DFT results

Crystal & Symmetry & System & Functional & Result \\
\hline
Li3B3Te2O12 & Ia-3d & (100) surface & r2SCAN & surface energy per unit area 1.12 J/m^2 \\
Mg3ZnO4 & C2/m & - & HSE06 & theoretical E_gap 4.30 eV \\
BaTbMgFeO5 & P4mm & ion: H, by: interstitial, directions: 1 & HSE06 (on a learned potential's structures, which DFT didn't relax again where its forces were small, with any size correction from that potential's own relaxations, and in HSE06's lattice) & HSE06-calculated migration energy E_m of H_i along the easiest route 0.24 eV \\
MgCO3 & Pnma & pH: 7 & a Pourbaix diagram (r2SCAN+rVV10, with tabulated energies of ions and oxides) & energy above the Pourbaix hull at pH = 7 and E = 1.23 V 0.11 eV/atom; proportion of atoms other than O and H forming aqueous or gaseous species at 1.23 V and pH 7 100 %; volume ratio of oxygen-containing solid products to the parent phase at pH 7 and 1.23 V 0.0 \\
Cu2Te3(110) surface & C2/m & - & r2SCAN+rVV10 & WF 4.80 eV \\
In(SeO4)(OH) & P21/c & (001) face & r2SCAN+rVV10 & electron affinity χ from a semilocal functional 5.10 eV; semi-local DFT ionization potential (IP) 8.37 eV \\
GdNi3 & P63/mmc & neutral Ni vacancy defect (Vac_Ni), Ni-rich & r2SCAN & defect formation enthalpy ΔH_f 0.93 eV \\
Cd2TeS & P3m1 & - & r2SCANh & heat of formation -0.68 eV/atom \\
CaMg2Se3 & P-3m1 & - & a fit to the RPA's screening (on r2SCAN's bands) & range-separation parameter of the model dielectric function 1.23 Å⁻¹ \\
Sc2Ir2O7 & Fd-3m & - & r2SCAN & calculated density 8.14 g/cm³; decomposition energy (negative if stable) 87 meV/atom; cohesive energy of the solid 6.02 eV/atom; density of states at the Fermi level 0.23 per eV per atom \\
ScMnP & Pnma & - & r2SCAN & magnetic moment per atom 0.99 μB per atom \\
Y4Ni2GaGe4 & C2/m & - & r2SCAN & compression modulus 96 GPa \\
VFePt2 & Pmmn & - & r2SCAN & maximum local magnetic moment 3.17 μ_B; volume magnetization μ_0M 0.33 T; modulus of the electron spin polarization P(E_F) 3 % \\
ZnSCl2 & R3 & - & HSE06 & theoretical E_gap 3.77 eV \\
Ti7WCu8P12 & Pm & (110) surface & r2SCAN & surface energy per unit area 0.96 J/m^2 \\
Cs6Sc8O15 & C2/m & - & LDA & G 34 GPa; Young's modulus (Y) 89 GPa \\
NiRhTaTe2 & Pnma & - & r2SCAN & heat of formation -0.43 eV/atom \\
2H-molybdenum diselenide & - & - & r2SCAN & atomic volume 21.7 Å³ per atom \\
KCuHfSe3 & Pnma & - & r2SCAN & calculated density 5.77 g/cm³; decomposition energy (negative if stable) -30 meV/atom; cohesive energy of the solid 4.42 eV/atom \\
BiCu31O48 & R3 & - & r2SCAN+U & calculated density 6.37 g/cm³; decomposition energy (negative if stable) 179 meV/atom; density of states at the Fermi level 0.17 per eV per atom \\
BaMg2GaAlN4 & P2/m & - & r2SCAN & optical dielectric constant calculated with r2SCAN 5.45 \\
TlScGeS4 & P21 & - & r2SCAN & atomic volume 24.0 Å³ per atom \\
CsPdPtGe2 & I-4m2 & - & r2SCAN & atomic volume 25.9 Å³ per atom \\
Pr3Ru4Ge13(111) surface & Pm-3n & - & r2SCAN & surface energy per unit area 1.25 J/m^2 \\